DFT results

We ran PBEsol on AgInSe₂ (AISe) (space group P4/nmm) (-1.5% biaxial strain in the (001) plane) and found that its volume is 21.9 Å³ per atom. When unstrained AgInSe2 (I-42d) is measured, the volume is 27.00 Å³/atom (diffraction).

When Pb2OF2 (space group Cmmm) is calculated with r2SCAN, the volume is 17.8 Å³ per atom. In the lab, Pb2OF2 (P42/nmc) shows a volume of 19.02 Å³/atom (diffraction).

We ran PBE on NaAgCl₂ (space group P3m1) and found that its volume is 28.8 Å³ per atom.

We ran PET-OMat-S (machine-learned potential) on Au₂ZnSnTe₄ (space group I4̄2m) and found that its volume is 32.7 Å³ per atom.

When Ti₂V₂Si₃Pd (space group Pmmm) is calculated with PBEsol, the volume is 13.5 Å³ per atom.

When AgNi₂Al₃ (space group P2/m) is calculated with r2SCAN, the volume is 13.3 Å³ per atom.

When HfSiO₄ (hafnium(IV) silicate) (space group P6̄m2) (-2% biaxial strain in the (10-10) plane) is calculated with PBEsol, the volume is 22.7 Å³ per atom. When unstrained HfSiO4 (I41/amd) is measured, the volume is 10.73 Å³/atom (diffraction).

We ran MACE-MPA-0 (machine-learned potential) on AuIn₂Sn₂ (space group Aea2) (+3% biaxial strain in the (001) plane) and found that its volume is 26.3 Å³ per atom.

We ran AM05 on InGaSTe (space group Pm) (+1.6% biaxial strain in the (001) plane) and found that its volume is 30.3 Å³ per atom.

We ran LDA on Bi₂Sb₂Se₃STe₂ (space group Pm) and found that its volume is 27.6 Å³ per atom.

We ran PBE+D3(BJ) on TaW3S7Se (space group P3m1) and found that its volume is 18.0 Å³ per atom.

We ran MACE-MPA-0 (machine-learned potential) on NaSr₃BiO₆ (space group R3̄c) (-1.2% uniaxial strain along [1-100]) and found that its volume is 15.8 Å³ per atom.